Calculated properties

InGa3P3As in R3m / LAK / computed smallest direct gap: 1.125 eV
SrSO4 in I41/amd / r²SCAN / volume: 14.0 Å³/atom [observed: SrSO4 (Pnma): volume 12.83 Å³/atom (diffraction)]
Hf2NSe in R3m / optB88-vdW / computed band gap: 0.00 eV
Zr3CN2 in Cm / GGA-PBEsol / bulk modulus: 224 GPa